1. Ni-Pd-In compound Ni3PdIn2 (space group I4mm): GGA-PBEsol DOS within ~0.2 eV of EF 0.521 states/eV per atom
2. Sn4S5Se3 (space group Cm), at 1 GPa: MACE-MPA-0+D3(BJ) (machine-learned potential) average volume per atom 23 Å³ per atom
3. gadolinium nickel silicide GdNi9Si4 (space group I4/mcm): PBE+U unit-cell edge length a 7.786 Å, c lattice constant 11.38 Å
4. Na4SSe (space group Amm2): GGA-PBE average volume per atom 22 Å³ per atom
5. cubic BN: DFT-LDA average volume per atom 6 Å³ per atom [observed: volume = 5.91 Å³/atom (diffraction)]
6. NbTaSe2S2I4, 2D sheet: HSE06@PBE calculated Eg^dir 2.255 eV
7. beta-MoGe2 (space group I4/mmm): SevenNet-l3i5 (machine-learned potential) average volume per atom 15 Å³ per atom [observed: MoGe2 (Pnma): volume = 15.65 Å³/atom (diffraction)]
8. FeSi (space group Fm-3m): GGA-PBE (remark: not the ground state) crystallographic density Dx 5.320 g/cc, average nearest-neighbor distance 2.357 Å, unit-cell edge length a 4.714 Å, d_min(Fe–any atom) 2.357 Å [observed: FeSi (P213): density = 6.1 g/cm³]
9. Pd-Au-Sn-Bi compound PdAuSn6Bi2 (space group C2): GGA-PBEsol average volume per atom 25 Å³ per atom
10. WNbSSe3 (space group P3m1), +2% biaxial strain parallel to (0001): PBE+D3(BJ) lattice strain Δd/d0 of the (0001) planes -0.643 %
11. B2NSb (space group P-3m1): r²SCAN DOS within ~0.2 eV of EF 0.208 states/eV per atom
12. MgZnO2 (space group P3m1), +0.8% biaxial strain in the (0001) plane: PET-MAD-S 1.6 (machine-learned potential) average volume per atom 12 Å³ per atom
13. Mo-Al compound MoAl3 (space group P4/mmm): DFT-LDA calculated electronic band gap 0.0 eV [observed: MoAl3 (phase not stated): band gap = 0 eV (metallic, no gap)]
14. D023 Al3Zr (space group I4/mmm): r²SCAN unit-cell edge length a 3.998 Å, c lattice constant 17.22 Å, crystallographic density Dx 4.155 g/cc, average nearest-neighbor distance 2.828 Å, min. Zr–1NN distance 2.829 Å, largest Zr–ligand distance in the first coordination shell 3.017 Å [observed: a = 4.01, c = 17.3 Å (D0_23), density = 4.1 g/cm³ (tetragonal)]
15. ZnSnCTe (space group I212121), +1% biaxial strain in the (001) plane: GGA-PBE average volume per atom 23 Å³ per atom
16. SnTiS2Se2, 2D sheet: r²SCAN vacuum work function 6.2 eV
17. titanium vanadium silicide TiV2Si6 (space group C222): SCAN (remark: doubtful: it includes the strain energy of another functional's geometry) ΔHf -0.5 eV atom⁻¹
18. aluminum gallium selenide AlGa5Se6, 2D sheet, in-plane strain: +0.75%, biaxial: GGA-PBE (remark: without LO-TO splitting) highest Γ-point phonon frequency 377 cm⁻¹
19. KCuH2O2 (space group Pm): GW (G0W0 from PBE) calculated electronic band gap 1.8 eV
20. NiPdGeSi (space group Pmc21), +2% biaxial strain parallel to (001): PET-MAD-S 1.6 (machine-learned potential) average volume per atom 14 Å³ per atom
21. TbIn2Ga (space group Fm-3m): MACE-MPA-0 (machine-learned potential) (remark: without LO-TO splitting) highest Γ-point phonon frequency 99 cm⁻¹
22. RbLiNb2O6 (space group R32): MACE-MPA-0 (machine-learned potential) lowest zone-center optical phonon frequency (negative if imaginary) -241.2 cm⁻¹
23. CsGeI2Br (space group P4/mmm): PET-MAD-S 1.6 (machine-learned potential) arithmetic mean of the Voigt and Reuss shear moduli 11.84 GPa, Young's modulus (Voigt–Reuss–Hill average) 29.82 GPa, elastic constant C11 44.23 GPa, elastic constant C12 5.28 GPa, elastic constant C13 10.82 GPa, elastic constant C33 44.12 GPa
24. tungsten sulfide WS2 (space group Fd-3m): SevenNet-0 (machine-learned potential) lowest zone-center optical phonon frequency (negative if imaginary) -74.90 cm⁻¹
25. hafnium titanium nitride HfTiN2 (space group P4/mmm), at the lattice parameters of HfZrN2: GGA-PBEsol average nearest-neighbor distance 2.260 Å, Ti-site bond length averaged over the 6 nearest neighbours 2.261 Å
26. MoSi2-type Au2Al (space group I4/mmm): AM05 DOS within ~0.2 eV of EF 0.230 states/eV per atom, average Fermi velocity 11.85 10⁵ m/s
27. tungsten molybdenum sulfide W3MoS8 (space group P-6m2): PBE+D3(BJ) ΔHf -1.0 eV atom⁻¹
28. potassium cobalt selenide K2CoSe2 (space group Ibam), (110)-layered antiferromagnetic order: GGA-PBEsol crystallographic density Dx 3.584 g/cc, average nearest-neighbor distance 2.728 Å
29. MoNiP2 (space group P-3m1): PET-OMat-S (machine-learned potential) arithmetic mean of the Voigt and Reuss shear moduli 101.3 GPa, Young's modulus (Voigt–Reuss–Hill average) 257.6 GPa, elastic constant C11 288.2 GPa, elastic constant C12 134.3 GPa, elastic constant C13 125.8 GPa, elastic constant C33 341.3 GPa
30. YLaGeI2, 2D sheet: LDA (VWN) mh* (harmonic average over directions) 0.489 m_0
31. Ag: GGA-PBE DOS within ~0.2 eV of EF 0.275 states/eV per atom, average Fermi velocity 13.94 10⁵ m/s
32. Ga2NP (space group P-3m1), external pressure of 4.5 GPa: rVV10 relative change in volume ΔV/V0 -9.396 %